MgHf3Pt2 (P4/mmm); GGA-PBEsol; E_f -0.61 eV per atom
Ti3Pd5 (P4/mmm), at 15 GPa; r²SCAN; volume 14.3 Å³/atom
Ta3CoAu2Zn6 (Cmmm); r2SCAN+rVV10 (remark: not the ground state); net magnetization 0.13 Bohr magnetons per atom
Cu6SbVTe8 (P-4m2); GGA-PBEsol; volume 23.9 Å³/atom
Ba2Sc2O5 (P4/mmm), at 6 GPa; rigid-ion Morse (force field); volume 15.1 Å³/atom
chalcopyrite copper aluminum selenide (I-42d); SevenNet-l3i5 (machine-learned potential); volume 22.2 Å³/atom [experiment: volume 21.54 Å³/atom (diffraction)]
ordered AlAs0.8Sb0.2 (Imm2), +2.4% biaxial strain in the (001) plane; GFN1-xTB (tight binding); E_strained − E_unstrained 5.275 meV per atom; mean in-plane normal stress in the tension-positive convention 1.487 GPa
TaNi4 (R-3m); GGA-PBEsol; E_f 0.16 eV per atom
MoSn2S3Se3 (R3); optB88-vdW; DOS within ~0.2 eV of EF 0.291 states/eV per atom
CrRu5Si4 (P4/mmm); mBEEF (remark: not the ground state; doubtful: it includes the strain energy of another functional's geometry); E_f -0.57 eV per atom
KZnBi (P4/nmm); GGA-PBEsol; volume 29.9 Å³/atom
Ba3NiRu2Ir3As6 (F222); HISS; computed Eg 0.00 eV
SnWO5 (C2); MS2; reciprocal of the direction-averaged inverse hole effective mass 3.091 m_0
Ba3MnO4 (R-3c); r²SCAN; E_f -2.53 eV per atom
Zr2TiBi (Cmcm); SOGGA11 (remark: doubtful: it relaxed to a cell whose proportions differ from the given one's by over 8%); E_f -0.27 eV per atom
CaMg3La2Pt4 (C222); r²SCAN; computed Eg 0.00 eV
Pd3Ta2S8 (P-3m1); LC-ωPBE; computed Eg 6.64 eV
PuRh2Si2 (I4/mmm), +1% biaxial strain in the (100) plane; rVV10 (remark: not the ground state); net magnetization 1.07 Bohr magnetons per atom
SrMoF6 (R-3); CHGNet 0.3.0 (machine-learned potential); C44 18.66 GPa; Poisson's ratio (Hill) 0.275; aggregate compressional wave velocity VP 3.062 km/s; polycrystalline transverse sound velocity 1.706 km/s; elastic-constant Debye temperature TD 205.6 K
RaCaScPO6 (F-43m); r²SCAN; E_f -2.94 eV per atom
Ta3Si5C8 (P3m1); MACE-MPA-0 (machine-learned potential); E_f -0.02 eV per atom
Ti2NbMoS8 (Pmm2), -1% uniaxial strain along [100]; r2SCAN+rVV10; DOS within ~0.4 eV of EF 0.371 states/eV per atom; E_strained − E_unstrained 1.148 meV per atom; applied uniaxial stress (σ > 0 for tension) -1.740 GPa
MgCdGe (F-43m), +1.5% uniaxial strain along [111]; HSE; computed Eg 0.00 eV
Ag4Au5Mn (P2/m); r²SCAN (remark: not the ground state); bulk modulus B 123 GPa
LuBiH2O2S2 (Pm); GGA-PBEsol; average electron effective mass 0.58 m_0
MgSc2GeN4 (I-42m), -1% uniaxial strain along [100]; r²SCAN; volume 13.2 Å³/atom
ordered Ta0.5Nb0.5C (P-6m2), at 5 GPa; PBEsol+DMFT; largest screened d-shell local moment in the paramagnetic phase 0.086 μ_B; largest instantaneous d-shell moment m_inst 1.654 μ_B; m*/m_band 1.028
TiZrBi (P4/nmm), on the lattice of ScZrBi; PBEsol+DMFT; largest screened d-shell local moment in the paramagnetic phase 0.938 μ_B; largest instantaneous d-shell moment m_inst 1.885 μ_B; m*/m_band 1.713
L10 iron platinum (P4/mmm); GGA-PBEsol; unit-cell parameter a 2.683 Å; c 3.720 Å; volumetric mass density 15.56 g cm⁻³; mean nearest-neighbour distance 2.657 Å; shortest Fe–X distance (X in the first shell) 2.657 Å; longest Fe–neighbour distance in the first coordination sphere 2.683 Å [experiment: a = 2.722, c = 3.7 Å; FePt (tetraferroplatinum, tetragonal, P4/mmm): density 15.16 g/cm³]
Mg2Pt5P2 (P4/mmm); r²SCAN; volume 15.4 Å³/atom
copper cadmium germanium sulfide (Aem2); SCAN0 (remark: doubtful: it includes the strain energy of another functional's geometry); ΔE vs. I-42m order 27.93 meV per atom
C5H12N2S (P21/c), at 0.5 GPa; HSE06+D3(BJ) (remark: doubtful: the cell isn't fully relaxed); computed Eg 5.09 eV